Computed values

Al<sub>2</sub>Ga<sub>2</sub>P<sub>3</sub>As (Cm), (010) surface, thickness t = 3.9 Å by PBE → nearest-neighbor distance averaged over all atoms 2.322 Å, height difference between the highest and lowest nuclei in the film 2.756 Å, shortest interatomic contact 2.304 Å
Hg, (001) film, about 8 Å thick, with In for the outermost Hg by WC (remark: doubtful) → mean density of states in a window of roughly ±0.2 eV centred on E<sub>F</sub> 0.550 states/eV per atom
wurtz-stannite MnCu<sub>2</sub>SiS<sub>4</sub> by MACE-MPA-0 (machine-learned potential) → formation energy from the elements -0.53 eV/atom
BiF<sub>3</sub> (bismuth fluoride) (Pnma), (010) surface, thickness t = 3.6 Å by PBEsol → valence band maximum below the vacuum level 8.22 eV
WTaGeSi<sub>3</sub> (Amm2), (010) surface, thickness t = 6.9 Å by PBEsol → nearest-neighbor distance averaged over all atoms 2.574 Å, height difference between the highest and lowest nuclei in the film 5.219 Å, shortest interatomic contact 2.459 Å
S (Pm-3m), (001) surface, thickness t = 5.1 Å by MACE-MPA-0 (machine-learned potential) → surface formation energy -0.05 J/m^2
PbS (lead sulfide) (P6<sub>3</sub>mc), (10-10) surface, thickness t = 7.1 Å by r²SCAN → valence band maximum below the vacuum level 5.23 eV [experiment: PbS (Fm-3m): ionisation energy = 5 eV (photoemission threshold)]
naquite (FeSi), (001) surface, thickness t = 8.8 Å by PBEsol (remark: doubtful) → surface formation energy 2.58 J/m^2
GeS, two-dimensional crystal by HSEsol → valence band maximum below the vacuum level 5.42 eV
Hf2SiGeO8 (P-4m2) by r2SCAN0 (remark: doubtful: it includes the strain energy of another functional's geometry) → energy of mixing ΔE<sub>mix</sub> (reference states: HfSiO<sub>4</sub> and HfGeO<sub>4</sub>, both in space group F-43m) 1.975 meV atom⁻¹
Mn-Ir compound Mn<sub>3</sub>Ir (P6<sub>3</sub>/mmc), (0001) surface, thickness t = 6.0 Å by vdW-DF-cx (remark: doubtful) → work function φ 5.18 eV
L11 AgPt by PBEsol → formation energy from the elements -0.05 eV/atom
Si3C2Ge (P21), neutral Ge-on-Si antisite (site 2 of 3), 24-atom cell by PBEsol → mean density of states in a window of roughly ±0.4 eV centred on E<sub>F</sub> 0.177 states/eV per atom
CoNiSi<sub>4</sub> (cobalt nickel silicide) (R-3m), substitutional Ag on the Co site (Ag<sub>Co</sub>), 1 of 4 replaced by PBE → energy of substitution 3.83 eV
YNiSb (yttrium nickel antimonide) (F-43m) by PBE → isotropic aggregate V<sub>P</sub> 4.875 km/s, shear sound speed (polycrystalline) 2.834 km/s, Θ<sub>D</sub> (elastic) 336.8 K
Si<sub>2</sub>SnGe (P-4m2) by r²SCAN → highest Γ-point phonon frequency of the simulation cell 386.9 cm-1, energy of mixing ΔE<sub>mix</sub> (reference states: SiGe and SiSn, both in space group F-43m) 40.28 meV atom⁻¹
Ga<sub>2</sub>AsBi (R3m), (11-20) surface, thickness t = 6.4 Å by PET-OMat-S (machine-learned potential) → surface formation energy 0.35 J/m^2
SnMg<sub>2</sub>GeO<sub>6</sub> (R3) by MACE-MPA-0 (machine-learned potential) → atomic volume 10.8 Å³/atom
Sc-Ta-Fe-Co compound ScTaFeCo (P4mm), (110) surface, thickness t = 8.7 Å by r²SCAN → computed band gap 0.00 eV
Cs2PbSnBrCl5 (P4/mmm) by PET-OMAD-S (machine-learned potential) → formation energy from the elements -1.49 eV/atom
rock-salt LaN by r²SCAN → atomic volume 18.6 Å³/atom [experiment: volume = 18.30 Å³/atom (diffraction)]
Ni3Cu3Sb2 (P-4m2), Pb substituting for Sb (next to 8 Cu and 4 Ni), 1 in 8 by PBEsol → mean density of states in a window of roughly ±0.4 eV centred on E<sub>F</sub> 0.539 states/eV per atom
NaLiNb<sub>2</sub>O<sub>6</sub> (sodium lithium niobium oxide) (R3) by PBE → atomic volume 11.9 Å³/atom
Cs2CdPbF6 (Fm-3m), neutral Cs vacancy, 40-atom cell by r²SCAN → computed widest band gap in the vicinity of the Fermi level 4.209 eV, computed HOMO-LUMO gap 0.000 eV